How well do first-principles methods describe CuBr (P63mc)?

Lattice constant a
- calculated, PBEsol: 3.938 Å
- experiment: 4.06 Å (hP4)

Lattice constant c
- calculated, PBEsol: 6.499 Å
- experiment: 6.66 Å (wurtzite, 298 K)

Volume
- calculated, GFN1-xTB (tight binding): 24.53 Å³/atom
- calculated, PBEsol: 21.83 Å³/atom
- calculated, MS2: 22.66 Å³/atom
- calculated, SevenNet-0 (machine-learned potential): 23.13 Å³/atom
- calculated, PET-OMAD-S (machine-learned potential): 21.8 Å³/atom
- calculated, PBE: 23.7 Å³/atom
- experiment: 23.77 Å³/atom (diffraction)